First-principles data

Formula  Symmetry  System  Theory  Remark  Result  measured
SnGeSi  No. 44  -  MACE-MPA-0 (machine-learned potential)  -  V/N 25.6 A^3/atom  -
W3Mo2N5  No. 8  Ta(W) (site 3 of 3), dopant: Ta, 11.1%  DFT-r2SCAN  -  a 7.561 Å; cell parameter along the b axis 2.864 Å; lattice parameter c 9.973 Å; avg. dopant–NN distance (6 neighbors) 2.177 Å; volumetric strain based on volume per atom 0.343 %  -
WMoSTe3  Cm  sheet, 2 layers  DFT (LDA)  doubtful  conduction band minimum below the vacuum level 4.62 eV  -
TiTaRu2  No. 123  neutral Va(Ta), supercell size: 32 atoms, reference: pure elements  DFT-r2SCAN  doubtful: it includes the strain energy of another functional's geometry  formation energy E_f 0.73 eV  -
Co2Ni3  No. 71  (001)-oriented surface, 6.1 Å thick film  DFT-PBEsol  -  electronic density of states near the Fermi level (within about 0.2 eV) 1.083 states/eV per atom; spin polarization near the Fermi level -72.40 %; largest on-site spin moment 1.887 Bohr magnetons  -
ZrTiSi2  No. 31  (100)-oriented surface, 5.6 Å thick film  PET-OMat-S (machine-learned potential)  -  γ_surf 1.79 J/m²  -
rhombohedral graphite (C)  No. 166  nanosheet, 2 layers thick  rev-vdW-DF2  -  mean nearest-neighbour (NN) spacing 1.423 Å; z_max − z_min of the atomic positions 3.368 Å; mean layer spacing 3.368 Å  -
VSeTe  No. 164  nanosheet, layer count 1  DFT (LDA)  doubtful  work function φ 5.46 eV  -
Mg4ZnO5  C2/m  Li substituting for Mg (site 1 of 2), 25% Li  DFT-PBEsol  -  calculated largest gap near E_F 3.888 eV; calculated E_gap (HOMO-LUMO) 0.000 eV  -
alpha-Sn  Fd-3m  -  WC  doubtful  electronic density of states near the Fermi level (within about 0.2 eV) 0.062 states/eV per atom  -
Hf2Ti6CN7  I4/mmm  Pb substituting for Ti (next to 1 C and 5 N), 1 in 12  DFT-r2SCAN  doubtful: it includes the strain energy of another functional's geometry  substitutional energy 8.54 eV  -
CdHgS2  No. 156  -  PBE+D3(BJ)  -  V/N 26.0 A^3/atom  -
CdZn2S2Se  No. 119  (100)-oriented surface, 5.9 Å thick film  DFT-r2SCAN  -  mean nearest-neighbour (NN) spacing 2.358 Å; extent of the slab's atomic coordinates along the surface normal 4.307 Å; shortest interatomic distance 2.286 Å  -
SnSiO4  No. 20  (110)-oriented surface, 5.1 Å thick film  DFT-r2SCAN  -  conduction band minimum below the vacuum level 5.21 eV  -
Sn4MgCd3O8  -  sheet  DFT-PBEsol  doubtful  conduction band minimum below the vacuum level 3.55 eV  -
Mg3CdPb2O8  No. 166  -  DFT (LDA)  -  V/N 12.3 A^3/atom  -
MnSiSb2  No. 156  -  DFT (LDA)  doubtful: it includes the strain energy of another functional's geometry  formation energy per atom 0.42 eV per atom  -
beta-LiAl  No. 227  (110)-oriented surface, 11.2 Å thick film  WC  -  electronic density of states near the Fermi level (within about 0.2 eV) 0.244 states/eV per atom  -
TaSiC2  No. 160  neutral Va(C) (next to 3 Si and 1 Ta), supercell size: 28 atoms  DFT-PBEsol  -  electronic density of states near the Fermi level (within about 0.4 eV) 0.358 states/eV per atom  -
PdCuSn2  No. 58  -  DFT-PBE  -  electronic density of states near the Fermi level (within about 0.2 eV) 0.383 states/eV per atom  -
NiSe  No. 129  nanosheet, 2 layers thick  optB86b-vdW  -  work function φ 5.06 eV  -
TiO2  No. 180  (10-11)-oriented surface, 3.9 Å thick film  CHGNet 0.3.0 (machine-learned potential)  -  γ_surf 0.58 J/m²  TiO2 (rutile, P42/mnm): mean surface energy = 2.2 J/m² (surface enthalpy)
Bi3SbTe6  Cm  sheet, 1 layer  PBEsol+D3  -  conduction band minimum below the vacuum level 4.40 eV  -
TaNS  No. 129  -  PET-OMat-S (machine-learned potential)  -  G_VRH 84.22 GPa; Young's modulus E in the Hill approximation 221.6 GPa; C11 311.0 GPa; C12 153.1 GPa; C13 127.9 GPa; C33 366.8 GPa  -
TaNbAsP  Imm2  (100) surface, 6.7 Å film  optB88-vdW  -  electronic density of states near the Fermi level (within about 0.2 eV) 0.493 states/eV per atom  -
Te  Pm-3m  neutral O interstitial, 32-atom cell  DFT-PBEsol  -  electronic density of states near the Fermi level (within about 0.4 eV) 0.556 states/eV per atom  -
MgZnO2  R-3m  (11-20) surface, 4.5 Å film  DFT (LDA)  -  ionisation energy 4.55 eV  -
LiCo2O4  No. 10  neutral Va(O) (5-fold site), supercell size: 28 atoms  DFT-PBE  -  mean outward NN displacement Δr around the defect 0.070 Å; largest displacement of a host atom 0.355 Å  -
rock-salt RbBr  No. 225  -  DFT (LDA)  -  V/N 37.1 A^3/atom  volume = 40.65 Å³/atom (diffraction)
Y2Ga2AlInN6  No. 1  -  PET-MAD-S 1.6+D3(BJ) (machine-learned potential)  -  formation energy per atom -1.12 eV per atom  -
3C-SiC  F-43m  (110) surface, 13.9 Å film, hydrogen-capped  HSE06@PBE  -  conduction band minimum below the vacuum level 3.03 eV  -
MgZn5O6  No. 8  Sn(Zn) (site 1 of 5), 1 in every 15 substituted  DFT-PBEsol  -  substitutional energy 1.35 eV  -